Calculated properties

According to r2SCAN meta-GGA, La₃O₄Br (P4/mmm, No. 123) has a lowest optical phonon at the zone centre (negative if imaginary) of 30.39 cm⁻¹, a mean electronic relative permittivity of 4.076, a long-wavelength refractive index (mean over directions) of 2.019 and a birefringence (extraordinary less ordinary index) of -0.156.

According to r2SCAN meta-GGA, Ti₂RhAl₈ intermetallic (P4/mmm, No. 123) has a phonon-limited resistivity at 300 K of 20.6 μΩ cm.

At the DFT-LDA level, chalcopyrite zinc tin arsenide (I4̄2d, No. 122) shows a lowest optical phonon at the zone centre (negative if imaginary) of 60.93 cm⁻¹.

According to DFT (PBEsol), MnAu₅ intermetallic (P6̄2m, No. 189) (at 6 GPa) has a magnetic moment of 0.70 μB per atom.

At the rVV10 level, ZrTiS₂Se₂ (P3m1, No. 156) (remark: without LO-TO splitting) shows a highest zone-center phonon of 328 cm⁻¹.

At the HISS level, Cs₃La₃S₃Te₂Se (Cm, No. 8) shows a computed smallest direct gap of 3.090 eV, a hole mass (harmonic mean over directions) of 0.682 m_e, a shear modulus (Hill average) of 19.20 GPa, a Young's modulus (Hill average) of 48.43 GPa, a Poisson's ratio (Hill average) of 0.261 and a longitudinal speed of sound in a polycrystal of 3.546 km/s.

At the DFT (PBEsol) level, KCdP (P63/mmc) shows an elastic constant C13 of 10.44 GPa, an elastic constant C33 of 32.42 GPa, an elastic constant C44 of 14.62 GPa, a Poisson's ratio (Hill average) of 0.231, a longitudinal speed of sound in a polycrystal of 4.080 km/s and a transverse speed of sound in a polycrystal of 2.413 km/s.

At the DFT (PBEsol) level, SrAgO₂ (strontium silver oxide) (C2/m, No. 12) (-1.2% strain applied along the [001] axis) (remark: without LO-TO splitting) shows a highest zone-center phonon of 529 cm⁻¹.

At the r2SCAN meta-GGA level, MnPt₈ intermetallic (I4/mmm, No. 139) (sheared by +4.5% between the [100] and [001] axes) shows a lowest optical phonon at the zone centre (negative if imaginary) of 92.19 cm⁻¹.

According to HLE17, scandium(III) selenide (P2₁/m, No. 11) has a computed smallest direct gap of 1.268 eV. Experimentally, Sc2Se3 (Fddd) has a band gap of 2.13 eV.

According to r2SCAN meta-GGA, BaCuP (barium copper phosphide) (P6₃/mmc, No. 194) has a volume of 23.3 Å³ per atom.

At the DFT (PBEsol) level, SrPdGa₃ intermetallic (I4mm, No. 107) shows a resistivity times mean free path, ρλ (in the basal plane) of 10.72 10⁻¹⁶ Ω m², a resistivity times mean free path, ρλ (along c) of 15.86 10⁻¹⁶ Ω m², a Poisson's ratio (Hill average) of 0.313, a longitudinal speed of sound in a polycrystal of 4.121 km/s, a transverse speed of sound in a polycrystal of 2.151 km/s and an elastic Debye temperature of 263.9 K.

At the mBJ level, Cs₂ZnO₂ (cesium zinc oxide) (I4/mmm, No. 139) shows a computed band gap of 3.48 eV.

According to r2SCAN meta-GGA, LuBiO₃ (lutetium bismuth oxide) (R3̄, No. 148) (at 2 GPa) has a volume of 14.5 Å³ per atom.

According to vdW-DF-cx, B2 CoAl (Pm-3m) (+2.4% shear strain between [110] and [001]) has a lowest optical phonon at the zone centre (negative if imaginary) of 321.7 cm⁻¹.

At the SevenNet-l3i5 (machine-learned potential) level, Sc₄InGeC₂ (P6̄m2, No. 187) shows a shear modulus (Hill average) of 51.78 GPa, a Young's modulus (Hill average) of 130.8 GPa, an elastic constant C11 of 170.3 GPa, an elastic constant C12 of 63.40 GPa, an elastic constant C13 of 56.46 GPa and an elastic constant C33 of 141.0 GPa.

At the DFT (PBEsol) level, V6WGe (Pm-3) shows a volume of 13.4 Å³ per atom.

At the r2SCAN+SOC level, LaAu4Sn (P6/mmm) shows a formation energy of -0.50 eV per atom.

According to r2SCAN meta-GGA, NaLiAg₂HfS₄ (P4̄2m, No. 111) ((001) plane strained biaxially by +2%) has an energy relative to the unstrained cell of 4.326 meV/atom and a mean in-plane stress, positive in tension of 1.355 GPa.

According to r2SCAN+rVV10, strontium hexafluorotitanate (R3̄m, No. 166) has a volume of 12.7 Å³ per atom.

According to HSE06 hybrid DFT, Hf₂Ti₂GeSi (P4mm, No. 99) has a density of states within about 0.2 eV of the Fermi level of 0.638 states/eV per atom, a shear modulus (Hill average) of 79.64 GPa, a Young's modulus (Hill average) of 202.0 GPa, an elastic constant C11 of 205.9 GPa, an elastic constant C12 of 116.9 GPa and an elastic constant C13 of 90.56 GPa.

According to PBEsol+D3(BJ), lanthanum fluorosulfide (P6₃/mmc, No. 194) has a volume of 18.4 Å³ per atom. When LaSF (P4/nmm) is measured, the volume is 19.09 Å³/atom (diffraction).

At the r2SCAN meta-GGA level, hexagonal zinc sulfide (-1.2% strain applied along the [112̄0] axis) shows an energy relative to the unstrained cell of 0.868 meV/atom and a uniaxial stress, positive in tension of -1.145 GPa.

At the r2SCAN meta-GGA level, CuCd₂InSe₄ (copper cadmium indium selenide) (Cm, No. 8) ((010) plane strained biaxially by +2%) shows a longest distance from Cd to its first shell of neighbours of 2.728 Å and a strain normal to the (010) plane of -1.851 %.